First-principles data

[PBEsol] thortveitite-type Mg₂As₂O₇, +0.8% uniaxial strain parallel to [100]: longest distance from Mg to its first shell of neighbours = 2.182 Å, mean transverse strain = -0.243 %
[PBEsol] Ti₇NiSi₈ (Cm), biaxial ε∥ = +1.6%, (100) plane: longest distance from Si to its first shell of neighbours = 2.842 Å, strain normal to the (100) plane = -1.180 %
[PBE] Sc₂Cr₁₇C₂ (C2/m): magnetic moment = 0.0 μB per atom
[CHGNet 0.3.0 (machine-learned potential)] HfOS (P2₁3): longitudinal speed of sound in a polycrystal = 3.945 km/s, transverse speed of sound in a polycrystal = 1.585 km/s, elastic Debye temperature = 214.5 K
[PET-MAD-S 1.6 (machine-learned potential)] kesterite Cu₂MgSnS₄, biaxial ε∥ = +2%, (001) plane: energy relative to the unstrained cell = 3.065 meV/atom, mean in-plane stress, positive in tension = 1.170 GPa
[PBE] MoFe (Cmme), +1% uniaxial strain along [100]: density of states within about 0.2 eV of the Fermi level = 0.751 states/eV per atom, spin polarisation near the Fermi level = -0.15 %, largest spin moment on one atom = 2.234 μB
[PET-OMAD-S (machine-learned potential)] Ta2NbMoC4 (Cm): bulk modulus = 301 GPa
[TPSS] GeBi₂Se₂Te₂ (I4̄m2): computed band gap = 0.0 eV
[PBE+D3(BJ)] WSnSSe₃ (P3m1): formation energy = -0.3 eV per atom
[LAK] HfTi6N7 (I4/mmm), +2% biaxial strain in the (001) plane: density of states within about 0.4 eV of the Fermi level = 0.423 states/eV per atom
[PBEsol] MgCoO2 (P4/mmm): magnetic moment = 0.4 μB per atom
[r2SCAN] SnSi3C4 (P-43m): hole mass (harmonic mean over directions) = 0.584 m_e, shear modulus (Hill average) = 159.7 GPa, Young's modulus (Hill average) = 378.8 GPa, elastic constant C11 = 349.9 GPa, elastic constant C12 = 126.4 GPa
[LDA] ordered SrHf₀.₅Ti₀.₅O₃ (Amm2): formation energy = -3.6 eV per atom
[PBE] GeBr₂, sheet: ionization energy = 6.7 eV
[PET-MAD-S 1.6 (machine-learned potential)] LiCaAlP₂ (Pmmm) (remark: without LO-TO splitting): highest zone-center phonon = 411 cm⁻¹
[PBEsol] CoPd₃Ni₂ (Amm2): computed band gap = 0.0 eV
[PBE] α-WO₃ (P4/ncc): formation energy = -2.2 eV per atom; vs experimental value: WO3 (P21/c): formation enthalpy -201.45 kcal/mol (298 K, yellow form)
[SevenNet-l3i5+D3(BJ) (machine-learned potential)] CaLaScO₄ (I4mm): formation energy = -2.8 eV per atom
[r2SCAN] fluorite-type LuH₂, biaxial ε∥ = +0.5%, (111) plane (remark: without LO-TO splitting): highest zone-center phonon = 1220 cm⁻¹; vs experimental value: unstrained LuH2 (Fm-3m): highest zone-centre phonon 1200 cm⁻¹ (powder, Raman spectroscopy)
[PET-OMat-S (machine-learned potential)] ordered RbGeCl₁.₅I₁.₅ (Pmmm): volume = 36 Å³ per atom
[PBE] ordered LiTa₀.₅Nb₀.₅O₃ (R3̄), biaxial ε∥ = -2%, (101̄0) plane: energy relative to the unstrained cell = 9.098 meV/atom, mean in-plane stress, positive in tension = -6.468 GPa
[PBE] double perovskite Ca₃WO₆, biaxial ε∥ = +1.6%, (001) plane: longest distance from O to its first shell of neighbours = 1.964 Å, strain normal to the (001) plane = -1.105 %
[PBEsol] 4H-Ge (P6₃/mmc): lattice constant a = 4.017 Å, lattice constant c = 13.16 Å, density = 5.245 g/cm³, mean distance to the nearest neighbour = 2.458 Å, shortest distance from Ge to its first shell of neighbours = 2.454 Å, longest distance from Ge to its first shell of neighbours = 2.478 Å; vs experimental value: a = 3.99, c = 13.107 Å (4-layer polytype, powder X-ray diffraction refinement); Ge (α, Fd-3m): density 5.32 g/cm³
[PET-OMat-S (machine-learned potential)] NbLi (Pm3̄m): formation energy = 0.6 eV per atom
[r2SCAN] rock-salt ZrAs: density of states within about 0.2 eV of the Fermi level = 0.501 states/eV per atom, mean Fermi velocity = 7.421 10⁵ m/s
[LDA] TiMoS₄ (Pm) (remark: doubtful: it includes the strain energy of another functional's geometry): formation energy = -1.2 eV per atom
[PBE+D3(BJ)] ordered GaTe₀.₂₅Se₀.₇₅ (P3m1), +2.4% uniaxial strain parallel to [112̄0]: computed band gap = 0.3 eV
[PBE] SiGe (Cm), +3% uniaxial strain along [100] (remark: doubtful: the gap is so narrow that the bands may be crossed or inverted): computed band gap = 0.1 eV; vs experimental value: Si0.5Ge0.5 (alloy, amorphous): optical gap 1.45 eV (film, hydrogenated a-Si,Ge:H, about 50 at.% Ge, glow discharge, Tauc plot)
[PBE] fcc Ta: density of states within about 0.2 eV of the Fermi level = 1.204 states/eV per atom, mean Fermi velocity = 5.643 10⁵ m/s
[vdW-DF-cx+U] La₂MnSnO₆ (C2/m), +2% uniaxial strain parallel to [100]: magnetic moment = 0.5 μB per atom
[PBEsol] SnZn₃O₄ (Imm2): hole mass (harmonic mean over directions) = 0.795 m_e
[r2SCAN] ScGaN2 (P-3m1): computed band gap = 0.9 eV